DFT results

## LiYS2 (space group #160)
DD-RSH-CAM results
computed minimum vertical band gap: 4.175 eV

## TiSi3C4 (space group P3m1), +0.8% uniaxial strain along [1-100]
HSE06 hybrid DFT results
computed minimum vertical band gap: 2.206 eV

## NaLi2Zr3Rh3Sn3 (space group Imm2), at 3 GPa
AK13 results
computed minimum vertical band gap: 1.488 eV

## silicon carbide (space group #44)
DFT-LDA results
computed minimum vertical band gap: 1.568 eV
measured: SiC (cubic, F-43m): smallest direct gap = 6.0 eV (300 K)

## BeGaAlTe4 (space group I-4), -0.8% biaxial strain in the (001) plane
GW (G0W0@PBEsol) results
computed minimum vertical band gap: 2.426 eV

## In2GaP3 (space group Cmc21)
DFT (PBEsol) results
computed minimum vertical band gap: 0.813 eV

## scandium aluminate (space group #26), in the YAlO3 lattice
r2SCAN+rVV10 results
computed minimum vertical band gap: 3.969 eV

## Cu2CdSnSSe3 (space group Cm), +3% uniaxial strain along [010]
HISS results
computed minimum vertical band gap: 1.260 eV
elastic strain energy: 4.774 meV per atom
uniaxial stress σ (positive in tension): 2.163 GPa

## GeSi3 (space group P2/m)
HSE06 hybrid DFT results
computed minimum vertical band gap: 0.936 eV

## K4Se3S (space group P3m1)
HSE06 hybrid DFT results
computed minimum vertical band gap: 2.076 eV

## BaTiP2O8 (space group P-3m1)
HSE06 hybrid DFT results
computed minimum vertical band gap: 4.163 eV

## Ag2SCl6 (space group #12)
HSE06 hybrid DFT results
computed minimum vertical band gap: 3.000 eV

## strontium peroxide (space group #15), (001)-plane biaxial strain: -0.75%
DD-RSH-CAM results
computed minimum vertical band gap: 7.764 eV

## Rb3AuBr2 (space group #139)
MS1 results
computed minimum vertical band gap: 3.307 eV

## tungsten disulfide (space group #194), in the WSe2 lattice
HISS+SOC results
computed minimum vertical band gap: 1.461 eV
measured: unstrained WS2 (P63/mmc): smallest direct gap = 1.97 eV (spectroscopic ellipsometry)

## Sb2SO6 (space group C2/c), -1.5% biaxial strain in the (010) plane
GLLB-SC results
computed minimum vertical band gap: 5.386 eV

## PbLaKSeTe2 (space group #63), in the PbLaAgSeTe2 lattice
HSE06 hybrid DFT results
computed minimum vertical band gap: 1.583 eV

## sodium gallate (space group #122), (100)-plane biaxial strain: -3%
DFT (PBEsol) results
computed minimum vertical band gap: 2.815 eV

## Cd2HgZn3O6 (space group #156)
CAM-B3LYP results
computed minimum vertical band gap: 3.326 eV

## In4AlGaN6 (space group #6), under uniaxial strain of +2% in the [100] direction
HSE06 hybrid DFT results
computed minimum vertical band gap: 1.168 eV
elastic strain energy: 3.455 meV per atom
uniaxial stress σ (positive in tension): 4.067 GPa

## MgGa2HfO6 (space group #146)
HSE06 hybrid DFT results
computed minimum vertical band gap: 5.503 eV
directionally averaged hole effective mass (harmonic mean): 2.163 m0

## Al2PAs (space group R3m)
HSE06 hybrid DFT results
computed minimum vertical band gap: 3.016 eV

## Ag3LuBr6 (space group #146)
HISS+SOC results
computed minimum vertical band gap: 3.926 eV

## CaIn2SnO6 (space group #146)
MS-PBEl results
computed minimum vertical band gap: 2.226 eV

## YSc3In2N6 (space group #156)
HSE06 hybrid DFT results
computed minimum vertical band gap: 2.029 eV

## KNaCdSe2 (space group #119), in the KNaCdTe2 lattice
HSE06 hybrid DFT results
computed minimum vertical band gap: 1.836 eV

## Ga2Te5 (space group I4/m), +1.2% uniaxial strain along [001]
DFT (PBEsol) results
computed minimum vertical band gap: 0.737 eV
measured: Ga2Te5 (I4/m): smallest direct gap = 1.36 eV (film, optical absorption corrected for scattering)

## Li2SrSe2 (space group #164)
DD-r2SCANH results
computed minimum vertical band gap: 4.919 eV

## Zn4SSe2Te (space group #25)
HSE06 hybrid DFT results
computed minimum vertical band gap: 2.133 eV

## γ-indium monoselenide (space group #160), (0001)-plane biaxial strain: -1%
HSE06+D3(BJ) results
computed minimum vertical band gap: 1.339 eV
elastic strain energy: 1.659 meV per atom
average in-plane stress (tensile positive): -0.980 GPa
measured: unstrained InSe (rhombohedral, R3m): smallest direct gap = 1.35 eV

## GeSi5N8 (space group F-43m), -1.6% uniaxial strain along [111]
GAM results
computed minimum vertical band gap: 3.478 eV

## AgCd2AlSe4 (space group #121)
HSE06 hybrid DFT results
computed minimum vertical band gap: 1.839 eV